[MACE-MPA-0 (machine-learned potential)] rhombohedral SrTlB2O6 [R-3]: volume per atom = 13.6 Å^3/atom
[HSE] 1T-HfSe2 [P-3m1], [1-100]–[11-20] shear strain: +1.8%: calculated E_g^dir = 2.105 eV [measured: unstrained HfSe2 (1T, P-3m1): smallest direct gap 2.02 eV (reflectivity)]
[GGA-PBEsol] triclinic MgZnSeS [P1], biaxially strained by -1.2% in the (001) plane: lowest zone-centre optic mode frequency (negative when imaginary) = 49.99 cm-1, one-third of the trace of the high-frequency dielectric tensor = 5.896, direction-averaged n(0) = 2.428
[GGA-PBEsol] CsLiZnTe2 [I-4m2]: direction-averaged n(0) = 2.510
[r²SCAN] tetragonal Ti5Co [P4/mmm]: volume per atom = 15.9 Å^3/atom
[r²SCAN] trigonal SrCaCu2As2 [P-3m1]: lowest zone-centre optic mode frequency (negative when imaginary) = 81.65 cm-1
[GGA-PBEsol] tetragonal CaSe2 [I4/mcm]: calculated E_g^dir = 1.554 eV
[HSE] rhombohedral CuInAl3GaO8 [R3m], (0001) biaxial strain, ε_∥ = -1.5%, ε_⊥ = 0: calculated bandgap energy = 1.66 eV
[HSE] rhombohedral GdScO2 [R-3m]: calculated bandgap energy = 0.00 eV
[GGA-PBEsol] rhombohedral Na2PbHgCl6 [R3]: volume per atom = 26.6 Å^3/atom
[GGA-PBEsol] tetragonal Na2GeN2 [I4/mmm], biaxially strained by -0.75% in the (100) plane: volume per atom = 16.0 Å^3/atom
[LDA] tetragonal RuCoGa2 [P4/mmm]: density of states within about 0.2 eV of the Fermi energy = 0.575 states/eV per atom, average electron speed at the Fermi level = 3.925 10⁵ m/s
[r²SCAN] tetragonal WPt2Ni [I4/mmm], using the WRu2Ni cell parameters: mean nearest-neighbour (NN) spacing = 2.639 Å, ⟨d⟩ from the Pt site to its 12 NNs = 2.670 Å
[rSCAN] cubic CsCdCl3, biaxially strained by +3% in the (001) plane: calculated E_g^dir = 2.560 eV [measured: unstrained CsCdCl3 (P63/mmc): optical gap 4.75 eV (optical absorption)]
[PET-OMAD-S (machine-learned potential)] triclinic BaAgI5Br [P1]: formation energy per atom = -0.87 eV per atom
[GGA-PBEsol] triclinic PbMg2CdTeSSe2 [P1]: formation energy per atom = -0.76 eV per atom